GGA-PBEsol predicts that tetragonal Cu2Zn (I4/mmm) has a lattice constant a of 2.633 Å, a lattice constant c of 10.45 Å, a density of 8.830 g/cm³, a mean distance to the nearest neighbour of 2.536 Å and a shortest distance between two atoms of 2.524 Å.
GGA-PBE predicts that trigonal GaInPSb (P3m1) has a lattice constant a of 4.292 Å, a lattice constant c of 7.062 Å, a density of 4.971 g/cm³, a mean distance to the nearest neighbour of 2.518 Å and a mean distance from P to its 4 nearest neighbours of 2.561 Å.
GGA-PBE gives L12 AlCo3 a volume of 11.5 Å³/atom.
GGA-PBE predicts that the orthorhombic NbSb2Ta(010) surface (Imm2) (5.6 Å thick) has a surface energy of 1.54 J/m2.
PET-MAD-S 1.6 (machine-learned potential) gives the neutral W_Te defect in trigonal MoSe3TeW (P3m1) (24-atom supercell, referenced to the pure elements) (remark: doubtful: it includes the strain energy of another functional's geometry) a formation energy of 3.97 eV.
r2SCAN+D3(BJ) predicts that the P_S defect in a sheet of In6S2Se3Te (site fraction 1/6) (remark: doubtful) has an electron affinity of 5.66 eV.
GGA-PBEsol predicts that the neutral V_Ga defect in a sheet of gallium selenide (calculated in a cell of 36 atoms) has a work function of 5.68 eV.
optB88-vdW gives the cubic gold(110) surface (Im-3m) (4.6 Å thick) a work function of 5.53 eV. Experimentally, Au (fcc, Fm-3m) has a work function of 5.37 eV ((110) face).
GGA-PBEsol gives LN-type zinc metatitanate a lattice constant a of 5.079 Å and a lattice constant c of 13.73 Å. As measured, it has a = 5.095, c = 13.718 Å (LiNbO3 type).
GGA-PBEsol predicts that orthorhombic BaPb (Cmcm) has a calculated band gap of 0.00 eV.
GGA-PBEsol predicts that the (100) surface of Ti2PtPdSi2 (Pmn21) (7.6 Å film) has a calculated band gap of 0.00 eV.
r2SCAN+D3(BJ) gives orthorhombic ClGaTe (Pnnm) a calculated smallest direct gap of 2.723 eV.